First-principles data

[MACE-MPA-0 (machine-learned potential)] triclinic SrSbS₄ [#2], (001)-plane biaxial strain: +3%: V/N = 28 Å³/atom
[PET-OMAD-S (machine-learned potential)] BaSrYVO6 [I-4]: V/N = 13 Å³/atom
[SevenNet-0 (machine-learned potential)] rhombohedral MgGeN₂ [#166]: V/N = 10 Å³/atom
[PET-MAD-S 1.6 (machine-learned potential)] Zr2Ti2Si3GeTe4 [Pm] (remark: doubtful: it relaxed to a cell whose proportions differ from the given one's by over 8%): V/N = 22 Å³/atom
[rigid-ion Morse (force field)] Rh2O3(II)-type Fe₂O₃, (100)-plane biaxial strain: -2.25%: V/N = 9 Å³/atom; vs experiment: unstrained Fe2O3 (R-3c): volume 10.09 Å³/atom (diffraction)
[r2SCAN+SOC] Y8AsP3Sb4 [I4/mmm]: V/N = 27 Å³/atom
[r2SCAN] monoclinic Sn₃Rh₇ [#12], under an applied pressure of 3 GPa: V/N = 15 Å³/atom
[PET-OMat-S (machine-learned potential)] CrCo2 [Cm], at 8 GPa: V/N = 10 Å³/atom
[optPBE-vdW] monoclinic HgCN₂ [#14], (001)-plane biaxial strain: -1.5%: V/N = 16 Å³/atom; vs experiment: unstrained HgCN2 (P21/c): volume 15.25 Å³/atom (diffraction)
[r2SCAN] Sr2GeS3 [C2/c]: V/N = 26 Å³/atom
[r2SCAN] cubic SnSc₃ [#221]: V/N = 23 Å³/atom
[BEEF-vdW] Sc3Ru4Sb [R-3m]: V/N = 17 Å³/atom